Calculated properties

Calculations on VSn2S6 (R-3, No. 148) with LDA yield a density of states N(E) averaged over approximately EF ± 0.2 eV of 0.414 states/eV per atom.
Calculations on PdIn5 (P4/mmm, No. 123) (+1.5% uniaxial strain along [110]) with r2SCAN+rVV10 yield a density of states N(E) averaged over approximately EF ± 0.2 eV of 0.350 states/eV per atom, a strain energy of 0.860 meV/atom and a uniaxial tensile stress (negative in compression) of 0.697 GPa.
Experimentally, unstrained Fe3Ge (hexagonal kagome, Mn3Sn type, P63/mmc) has an ordered moment of 2 μB (for Fe). Calculations on epsilon-Fe3Ge (-1.2% uniaxial strain along [0001]) with LDA yield a density of states N(E) averaged over approximately EF ± 0.2 eV of 1.063 states/eV per atom, a spin polarisation near the Fermi level of -21.78 % and a maximum local spin moment of 1.926 Bohr magnetons.
Calculations on Ti3PdPt2Si3 (P3m1) with r2SCAN (remark: doubtful: the average over energy may be far from the value at the Fermi level itself, and can even change the other way) yield a density of states N(E) averaged over approximately EF ± 0.2 eV of 0.478 states/eV per atom.
Calculations on antiperovskite Lu3AlC with r2SCAN yield a density of states N(E) averaged over approximately EF ± 0.2 eV of 0.123 states/eV per atom.
With r2SCAN, we obtain for Cu2BiSbS2H4 (Amm2) a density of states N(E) averaged over approximately EF ± 0.2 eV of 0.052 states/eV per atom.
With MS-B86bl, we obtain for Fe4NiGa2 (R-3m, No. 166) (-0.75% biaxial strain in the (0001) plane) a density of states N(E) averaged over approximately EF ± 0.2 eV of 0.494 states/eV per atom, a spin polarisation near the Fermi level of 0.39 % and a maximum local spin moment of 2.327 Bohr magnetons.
With HSE06, we obtain for SnWS2Se2 (C2/m, No. 12) a density of states N(E) averaged over approximately EF ± 0.2 eV of 0.294 states/eV per atom.
Calculations on V5Cr3 (P4/mmm) (+2% uniaxial strain along [110]) with rSCAN yield a density of states N(E) averaged over approximately EF ± 0.2 eV of 1.082 states/eV per atom.
With AM05, we obtain for Sn2Si4GeC (Pm, No. 6) (at 4.5 GPa) a density of states N(E) averaged over approximately EF ± 0.2 eV of 0.119 states/eV per atom.
Calculations on LaNi4Pb (Cmmm, No. 65) (on the lattice of LaNi4Ge) with PBEsol yield a density of states N(E) averaged over approximately EF ± 0.2 eV of 0.590 states/eV per atom.
Calculations on Fe8Sn (I4/mmm, No. 139) with GAM yield a density of states N(E) averaged over approximately EF ± 0.2 eV of 0.905 states/eV per atom, a spin polarisation near the Fermi level of -62.19 % and a maximum local spin moment of 2.662 Bohr magnetons.
Calculations on CoNi3Pd4 (R3m, No. 160) (on the lattice of CoNi3Cu4) with r2SCAN yield a density of states N(E) averaged over approximately EF ± 0.2 eV of 0.881 states/eV per atom, a spin polarisation near the Fermi level of -65.31 % and a maximum local spin moment of 1.988 Bohr magnetons.
With v2-sregTM, we obtain for AlRu2MoN4 (P3m1, No. 156) (on the lattice of CrRu2MoN4) a density of states N(E) averaged over approximately EF ± 0.2 eV of 0.588 states/eV per atom.
With AM05, we obtain for Co4ZnGa3 (P4/mmm, No. 123) a density of states N(E) averaged over approximately EF ± 0.2 eV of 0.380 states/eV per atom.
With r2SCAN, we obtain for Ti3Mo4 (I4/mmm, No. 139) (at 2.5 GPa) a density of states N(E) averaged over approximately EF ± 0.2 eV of 0.989 states/eV per atom.